HfZrO4 (space group R-3m)
functional: GGA-PBEsol
V/N: 10.7 Å3/atom

cubic AuCuPdSn (space group F-43m, No. 216), at a pressure of 5 GPa
functional: GGA-PBE
V/N: 16.2 Å3/atom

tetragonal Cu (copper) (space group I4/mmm, No. 139)
functional: SevenNet-l3i5 (machine-learned potential)
V/N: 11.9 Å3/atom
lab value: Cu (Fm-3m): volume 11.81 Å³/atom (diffraction)

bcc Fe (space group Im-3m), started as Fmmm
functional: GGA-PBE
V/N: 11.3 Å3/atom
lab value: volume 11.78 Å³/atom (298 K, diffraction)